## CuClBr, 2D sheet, at the lattice parameters of NiClBr
PBE results
theoretical band gap: 0.00 eV

## Hf3Ni2Si3 [Cmcm], ε_biax = +0.5% in the (001) plane
PBE+SOC results
theoretical band gap: 0.00 eV

## trigonal Se [P3121]
PW91 results
theoretical band gap: 0.91 eV
observed: band gap = 1.84 eV (gray, helical chains)

## Pb3ZnO4 [Cm]
rev-vdW-DF2 results
theoretical band gap: 0.81 eV

## Cr4S3OBr4, 2D sheet, biaxial in-plane strain ε = +0.5%
HSE03 results
remark: doubtful: the step to a band edge, which was taken from another method's bands, may not hold here
theoretical band gap: 1.77 eV

## CdHgS2 [P-4m2]
r²SCAN+D4 results
theoretical band gap: 0.63 eV

## Rb5Cd2As3 [I4/mmm]
HSE06 results
theoretical band gap: 0.00 eV

## TiZr2NbSi4 [Pmmm]
r²SCAN results
theoretical band gap: 0.00 eV

## ScPb2TaO6 [Pmm2]
mBJ results
theoretical band gap: 3.55 eV

## NbWMo2Ge8 [Pmmm]
r²SCAN results
theoretical band gap: 0.00 eV

## MgCdZnO3 [P-3m1], ε_biax = -1% in the (11-20) plane
HSE06 results
theoretical band gap: 2.63 eV

## ZnSnBi2 [R3m], +4.5% shear strain between [11-20] and [0001]
PBEsol results
theoretical band gap: 0.00 eV

## Sc2AlN3 [Immm]
HSE06 results
theoretical band gap: 1.55 eV

## ScGe2SbTe5 [P3m1]
HSE06 results
theoretical band gap: 0.66 eV

## GaAl3O6 [R-3]
GW (G0W0@PBE) results
theoretical band gap: 7.30 eV
observed: GaAl3O6 (alloy, R-3c): band gap = 7.88 eV (film, XPS energy-loss onset)

## AgAuCuSn [P3m1], ε_biax = -1% in the (0001) plane
PBEsol results
theoretical band gap: 0.00 eV

## KRbAu2O4 [Amm2], ε_biax = -2% in the (001) plane
HSE06@PBE results
theoretical band gap: 3.26 eV

## AlN [P-6m2]
LDA (VWN) results
remark: doubtful: the gap is so narrow that the bands may be crossed or inverted
theoretical band gap: 0.05 eV
observed: AlN (2H, P63mc): band gap = 6.2 eV (direct)

## WHfO4 [Cmmm], ε_biax = -1.2% in the (001) plane
LAK results
theoretical band gap: 0.00 eV

## CsGeI2Br [Pmm2]
HSE06@PBE results
theoretical band gap: 2.01 eV

## CaCu5-type YCo5, ε_biax = +2.25% in the (0001) plane
r²SCAN results
theoretical band gap: 0.00 eV

## Li4ZrCO6 [C2]
PBE0 results
theoretical band gap: 6.99 eV

## graphite (C) [P6_3/mmc], ε_biax = -1% in the (0001) plane
HSE06 results
theoretical band gap: 0.00 eV
observed: unstrained C (graphite, P63/mmc): band gap = 0.0 eV (0 K)

## CoNi7Si4 [P-3m1], P = 10 GPa
PBE results
theoretical band gap: 0.00 eV

## Li2AgAl3O6 [C2/m]
PBE+D3 results
theoretical band gap: 2.40 eV

## oP10-FeB4, ε_biax = -3% in the (010) plane
vdW-DF-C09 results
theoretical band gap: 0.00 eV
observed: unstrained FeB4 (Pnnm): band gap = 0 eV (a metal, no gap)

## Ba2GdSbO6 [Fm-3m]
PBE0 results
theoretical band gap: 5.87 eV
observed: band gap = 4.46 eV (UV-Vis reflectance)

## NiCu7In4 [P-3m1], at 4 GPa
revTPSS results
theoretical band gap: 0.00 eV

## CdMgSn2O6 [R3]
PBE results
theoretical band gap: 1.64 eV

## matlockite-type BaFI
HSE06@PBE results
theoretical band gap: 4.81 eV

## AgCl [P63mc]
B3PW91 results
theoretical band gap: 2.59 eV
observed: AgCl (phase not stated): band gap = 3.2 eV (50 K)

## Pb2Ga2Te5 [P-3m1], ε_biax = -1% in the (11-20) plane
LDA results
theoretical band gap: 0.00 eV